DFT results

At the PBEsol+SOC level, Co4Rh (I4/m) shows a net magnetization of 1.52 Bohr magnetons per atom.
According to N12, Zr4RhGa (P4/mcc) (remark: doubtful: it includes the strain energy of another functional's geometry) has a formation energy from the elements of -0.55 eV/atom.
At the vdW-DF-C09 level, Tl4HClBr2 (P2/m) shows a bulk modulus K of 21 GPa.
According to MACE-MPA-0 (machine-learned potential), InGa6N4As3 (R3m) (+0.5% biaxial strain in the (0001) plane) has a volume per atom of 17.2 Å³ per atom.
According to revTPSS, W4SO7 (R3) has a DOS near E_F (about ±0.4 eV) of 0.476 states/eV per atom.
At the HSE06 level, Ba4Sr3MgGe4 (Pm) shows a formation energy from the elements of -0.57 eV/atom.
According to PBEsol, AgSnBi (Fddd) has a mass per unit volume of 9.868 g/cm^3, a mean NN distance of 2.956 angstrom, an a of 5.725 angstrom, a b of 9.773 angstrom, a lattice parameter c of 20.96 angstrom and an average of the 10 shortest interatomic distances from the Ag site of 3.012 angstrom.
According to PBEsol, BaPt (P63/mmc) has an elastic stiffness coefficient c44 of 16.48 GPa, a Hill-averaged Poisson ratio of 0.346, a longitudinal wave velocity of the polycrystalline aggregate of 2.984 km s⁻¹, a shear sound speed (polycrystalline) of 1.450 km s⁻¹ and an elastic-constant Debye temperature T_D of 157.4 K.
At the GW (G0W0 from r2SCAN) level, S (P3221) shows a calculated E_g of 4.10 eV. Experimentally, S (Fddd) has a band gap of 2.65 eV (298 K).
According to PBEsol, Ir2Ni (Cmcm) has a mass per unit volume of 18.95 g/cm^3, a mean NN distance of 2.619 angstrom, an a of 3.692 angstrom, a b of 11.30 angstrom and a lattice parameter c of 3.723 angstrom.
At the r2SCAN level, SiO2 (C2/m) shows a volume per atom of 8.2 Å³ per atom. Experiment gives SiO2 (P3221) a volume of 12.56 Å³/atom (diffraction).
At the optB86b-vdW level, Pb4SiGe3 (Pmm2) (on the lattice of Sn4SiGe3) shows a DOS near E_F (about ±0.2 eV) of 0.241 states/eV per atom.